DFT results

SrCa2Al2N4 (Cc, No. 9) by DD-r²SCANH with spin-orbit coupling => calculated band gap 4.19 eV
Ca4H5(NH)(NH2) (C2/m) by DD-r²SCANH => calculated band gap 4.49 eV
Lu2ZnSe4 (R-3m) by HSE06 => calculated band gap 2.00 eV
scrutinyite-type SnO2 by G0W0 with spin-orbit coupling => calculated band gap 3.70 eV; vs measured: SnO2 (Pbcn): band gap = 3.74 eV (film, optical transmission)
SbB3O6 (P63, No. 173) by HSE06 => calculated band gap 5.06 eV
CuIn8Ga7Al16O48 (P2) by HSE06 => calculated band gap 1.65 eV
Sb2Se3 (P21/c, No. 14) by r²SCAN+D4 => calculated band gap 1.24 eV; vs measured: Sb2Se3 (Pnma): band gap = 1.15 eV
Ge7SiO16 (Fmmm) by HSE06 => calculated band gap 4.07 eV
MoGa2 (Fddd, No. 70) by HSE06 => calculated band gap 0.00 eV
Ba2MgS3 (Pnma, No. 62) by HSE06 => calculated band gap 3.21 eV
CaCu16In8B7Se31Br (P1, No. 1) by r²SCANh => calculated band gap 1.43 eV
MgCN2 (I-42d) by DD-RSH-CAM => calculated band gap 5.96 eV
CsYCdS3 (Cmcm, No. 63) by r²SCAN+rVV10 => calculated band gap 3.16 eV
Sc3SeS (P4/nmm, No. 129) by r²SCAN+D4 => calculated band gap 0.00 eV
BaGa2Te2Se2 (Cccm, No. 66) by r²SCAN+rVV10 => calculated band gap 1.32 eV
ordered NaHf0.75Ti2.25N4 (Pm, No. 6) by r²SCAN => calculated band gap 0.00 eV